Computed values

Formula & Symmetry & Case & expt. & Method & Remark & Result \\
\hline
InAl5N5As & P3m1 & C substituting for N (site 1 of 5), 1 in 15 & - & DFT-PBEsol & doubtful & energy of substitution 2.0 eV \\
(010)-oriented CaSn2S5 surface & P-1 & 12.8-Å-thick slab & - & DFT-r2SCAN & - & ionisation energy 6.3 eV \\
MoSeTe & Imm2 & sheet, 1 layer & - & DFT-HSE06 & - & ionisation energy 5.4 eV \\
Zr6RhAl2 & P-62m & neutral zirconium-on-aluminum antisite (Zr_Al), 27-atom simulation cell & - & DFT-r2SCAN & - & mean radial shift ⟨Δr⟩ of the defect's first neighbours (negative if inward) 0.053 Å; max. displacement of host atoms 0.082 Å \\
La2PTe & R-3m & neutral missing phosphorus atom (v_P), supercell size: 28 atoms, reference: pure elements & - & r2SCAN+SOC & doubtful: it includes the strain energy of another functional's geometry & ΔE_f 4.5 eV \\
FrTl2In & P2_1/m & neutral missing indium atom (v_In), 32-atom simulation cell & - & DFT-r2SCAN & - & electronic DOS in a window of about ±0.4 eV centered on the Fermi energy 0.467 states/eV per atom \\
wolframite-type magnesium molybdate & P2/c & hafnium dopant on a molybdenum site (Hf_Mo), site fraction 1/4 & MgMoO4 (C2/m): optical gap = 4.97 eV (the energy at which the edge's Urbach tails converge, from 100 to 500 K, by optical absorption, on a single crystal) & DFT-HSE06 & - & calculated widest DOS gap near the Fermi level E_F 1.933 eV; calculated ε(lowest unoccupied) − ε(highest occupied) 1.691 eV; net magnetic moment of the simulation cell (spin only) 2 Bohr magnetons; maximum spin magnetic moment on a single atom 0.696 Bohr magnetons \\
TaW2Mo2 & R-3m & vanadium dopant on a tungsten site, site fraction 1/14 & - & r2SCAN+D3(BJ)-ATM & - & energy of substitution -0.2 eV \\
SrY2O4 & Cmcm & Ba substituting for Sr, 1 in 4 & - & DFT-PBEsol & - & energy of substitution 0.4 eV \\
Ta3Si2 & P4/mbm & - & - & MS-B86bl & - & heat of formation -0.5 eV atom⁻¹ \\
SnInO4 & I-4m2 & Pb substituting for Sn, 1 in 5 & - & r2SCAN+D3(BJ) & - & electronic DOS in a window of about ±0.4 eV centered on the Fermi energy 1.041 states/eV per atom \\
HfZr3S8 & Cm & - & - & rev-vdW-DF2 & - & mean atomic volume 23 Å3/atom \\
InGaP2 & R-3m & - & - & DFT-HSE06 & - & cell parameter a 4.001 Å; lattice constant c 40.13 Å; ρ 4.413 g cm⁻³; mean distance to the closest neighbouring atom 2.343 Å; closest atom–atom distance 2.185 Å \\
(100)-oriented Ta2RuPt surface & I4/mmm & 4.0-Å-thick slab & - & HISS+SOC & - & electronic DOS in a window of about ±0.2 eV centered on the Fermi energy 0.703 states/eV per atom \\
NiAl3 & Pnma & Hg substituting for Al (3-fold site), 1 in 24 & - & DFT (LDA) & doubtful: it includes the strain energy of another functional's geometry & energy of substitution 0.5 eV \\
Sr4TaTi3O12 & Im-3m & neutral missing oxygen atom (v_O) (next to 2 Ti), 40-atom simulation cell & - & DFT-r2SCAN & - & mean radial shift ⟨Δr⟩ of the defect's first neighbours (negative if inward) 0.033 Å; max. displacement of host atoms 0.058 Å \\
hafnium trisulphide & P2_1/m & yttrium dopant on a hafnium site (Y_Hf), site fraction 1/8 & - & DFT (LDA) & doubtful & net magnetic moment of the simulation cell (spin only) 0.297 Bohr magnetons; maximum spin magnetic moment on a single atom 0.016 Bohr magnetons \\
Sr2Ca2S3O & Imm2 & - & - & DFT-PBEsol & - & heat of formation -2.3 eV atom⁻¹ \\
(010)-oriented magnesium ditelluride surface & Pnnm & 14.1-Å-thick slab & - & DFT-HSE06 & - & calculated minimum vertical band gap 1.456 eV \\
Ru2CuAl3 & Cmmm & (010) surface, 6.2 Å film & - & DFT-r2SCAN & - & electronic DOS in a window of about ±0.2 eV centered on the Fermi energy 0.412 states/eV per atom \\
Nb3WVC5 & R3m & neutral missing carbon atom (Va_C) (site 5 of 5), 40-atom simulation cell & - & DFT-PBEsol & - & electronic DOS in a window of about ±0.4 eV centered on the Fermi energy 0.447 states/eV per atom \\
(100)-oriented Co4Pt4Ni surface & I4/mmm & 7.9-Å-thick slab & - & DFT-PBEsol & - & vacuum work function 5.0 eV \\
TiMo3Al12 & Cm & niobium dopant on a molybdenum site (Nb_Mo) (site 1 of 3), site fraction 1/6 & - & DFT-HSE06 & doubtful: the average over energy may be far from the value at the Fermi level itself, and can even change the other way & electronic DOS in a window of about ±0.4 eV centered on the Fermi energy 0.228 states/eV per atom \\
molybdenum(IV) telluride & P-6m2 & ultrathin sheet, layer number N = 1 & bulk MoTe2 (P63/mmc): smallest direct gap = 1.03 eV (room-temperature photoluminescence) & HISS & - & calculated minimum vertical band gap 1.515 eV; hole effective mass (harmonic mean over directions) 0.526 m_e \\
(110)-oriented CoGaGe surface & F-43m & 5.9-Å-thick slab & - & DFT-r2SCAN & - & vacuum work function 4.8 eV \\
C54 titanium disilicide & Fddd & - & volume = 14.14 Å³/atom (diffraction) & PET-MAD-S 1.6 (machine-learned potential) & - & mean atomic volume 14 Å3/atom \\
(11-20)-oriented Sr2IrZn surface & R3m & 15.1-Å-thick slab & - & DFT-r2SCAN & - & vacuum work function 2.8 eV \\
Ba3NiN2O & P4/mmm & neutral Ba vacancy (6-fold site), 28-atom cell & - & DFT-r2SCAN & - & mean radial shift ⟨Δr⟩ of the defect's first neighbours (negative if inward) 0.190 Å; max. displacement of host atoms 0.211 Å \\
(001)-oriented Ir4InSe8 surface & F-43m & 10.6-Å-thick slab & - & DFT-r2SCAN & - & calculated electronic band gap 0.0 eV \\
Ti5Co3 & P6_3/mcm & neutral missing titanium atom (v_Ti) (8-fold site), 32-atom simulation cell & - & DFT-r2SCAN & - & electronic DOS in a window of about ±0.4 eV centered on the Fermi energy 1.031 states/eV per atom \\
Pd3Ni7 & C2/m & - & - & PET-OMat-S (machine-learned potential) & - & mean atomic volume 12 Å3/atom \\
RbLi2AsCl6 & R-3 & - & - & DFT-HSE06 & - & heat of formation -1.5 eV atom⁻¹ \\